Calculations on zincblende GeC with PET-OMAD-S+D3(BJ) (machine-learned potential) yield a volume per atom of 11.7 Å³/atom.
With PET-OMat-S (machine-learned potential), we obtain for A15 Ta3Au (#223) (+0.75% biaxial strain in the (001) plane) a volume per atom of 18.1 Å³/atom. When unstrained Ta3Au (Pm-3n) is measured, the volume is 17.78 Å³/atom (diffraction).
Calculations on Rb2CoBi2 (#63) with PBE yield a volume per atom of 37.8 Å³/atom.
With SCAN, we obtain for NiAs-type BeTe (P63/mmc) a volume per atom of 19.1 Å³/atom.